First-principles data

Tl2Ag2HfTe4 [P42/mcm] / r2SCAN+rVV10 / computed minimum direct energy gap 1.29 eV
In8Ga16AsN23 [Pm] / hybrid DFT (HSE06) / ΔEf -0.3 eV/atom
RhBO3 [R-3c] / DFT (r2SCAN) / magnetic moment 0.0 μB per atom
CuVO3 [R3c] / r2SCAN+U / crystallographic density Dx 5.37 g/cm³ / energy relative to the most stable decomposition products 78 meV per atom
Ta8Si9As7 [P4mm] / DFT (r2SCAN) / ΔEf -0.5 eV/atom
Zn3Re4Si5O6N10 [R3m] / DFT (PBEsol) / rigidity modulus 143 GPa / E 365 GPa
ZrTa2SnC2 [P-3m1] / DFT (r2SCAN) / bulk modulus B 172 GPa
Zn3CoSe4 [Pmc21] / DFT (r2SCAN) / mean atomic volume 22 Å3/atom
Sc2TeO6 (30-32) surface [P321] / band alignment in G0W0 (on r2SCAN's bands) (remark: about 0.4 eV more on a face of like energy) / IP (G0W0) 8.82 eV / electron affinity χ of the lowest-energy surface from G_0W_0 3.03 eV
Li2Pt4GeSi [P4/mmm], (112) surface / RPBE / ΔE_O (RPBE) -0.04 eV / RPBE adsorption energy of CO -1.00 eV / DFT-RPBE adsorption energy of atomic oxygen minus that of CO 0.96 eV
NiZnAs (1 1 1) surface [F-43m], no spin / DFT (r2SCAN) / surface energy 1.0 J m⁻²
AlIrTa2O8 (0 0 1) surface [P2] / DFT (r2SCAN) / surface energy 2.1 J m⁻²
K2Cd3Te4 [C2/c] / r2SCAN+rVV10 / crystallographic density Dx 4.86 g/cm³ / energy relative to the most stable decomposition products 15 meV per atom / cohesive energy 2.55 eV/atom [experiment: K2Cd3Te4 (orthorhombic): density = 4.93 g/cm³ (193 K, calculated from X-ray cell)]
Na2Hf2Ti2O9 [P-3c1] / DFT (r2SCAN) / computed minimum direct energy gap 4.56 eV
Ca2LaReO4(PO4)2 [I41/amd] / DFT (r2SCAN) / magnetic moment 0.0 μB per atom
GaAlS3 (1 0 0) surface [Pnma] / r2SCAN+rVV10 / surface energy 0.4 J m⁻²
Zn2TiO4 [I-42d] / hybrid DFT (HSE06) / computed energy band gap 5.0 eV [experiment: Zn2TiO4 (cubic inverse spinel, Fd-3m): optical gap = 3.56 eV (direct Tauc plot, phase assigned within multiphase powder, diffuse reflectance Tauc plot)]
PbTiO3 [R-3], missing O atom / the study of a defect in HSE06 (on r2SCAN+rVV10's structures) / donor level below the CBM (HSE06) 0.70 eV / ΔE between deepest V_anion level and nearest band edge (HSE06) 1.09 eV
Zn4InAsSe4 [P1] / r2SCAN+rVV10 / mean atomic volume 24 Å3/atom
NaPa3O8 (0001) surface [R-3m] / r2SCAN+rVV10 / surface energy 0.5 J m⁻²
Ga2TaSbO8 [P2/c] / DFT (r2SCAN) / ΔEf -2.1 eV/atom
ZnIn2Se4 [I-4] / G0W0 with spin-orbit coupling / computed energy band gap 2.1 eV [experiment: band gap = 1.82 eV]
ordered Hf0.5Zr0.5N [P63/mmc] / DFT (r2SCAN) / ΔEf -1.9 eV/atom
Sr2YTaO6 [P21/c] / hybrid DFT (HSE06) / computed energy band gap 5.5 eV [experiment: optical gap = 4.7 eV (at room temperature, from the onset of optical absorption)]
NdCoSiF [P4/nmm] / DFT (r2SCAN) / bulk modulus B 127 GPa
MgHfZr2N4 [P63/mmc] / DFT (r2SCAN) / mean atomic volume 12 Å3/atom
MgNb35N18 [Cm] / DFT (r2SCAN) / ΔEf -1.0 eV/atom
Ni3PdAu2 [C2/m] / DFT (r2SCAN) / mean atomic volume 14 Å3/atom
Mn3Pd [Pm-3n] / DFT (r2SCAN) / average energy of a set of vacancies 1.33 eV
CuNi3Te8 [P-3m1] / r2SCAN+rVV10 / rigidity modulus 28 GPa / E 72 GPa
ScIr3Ga2 (1 1 1) surface [Cmmm] / DFT (r2SCAN) / work function Φ 4.4 eV
L12-ordered Mn3Ir (1 1 1) surface / DFT (r2SCAN) (remark: on (111), O next to Mn, H to Ir) / r2SCAN activation energy for dissociation of adsorbed H2O 0.44 eV / transition-state energy ETS for dissociative adsorption of H2O (r²SCAN) -0.02 eV / H2O dissociated-state energy with the fragments next to each other (r2SCAN meta-GGA) -1.83 eV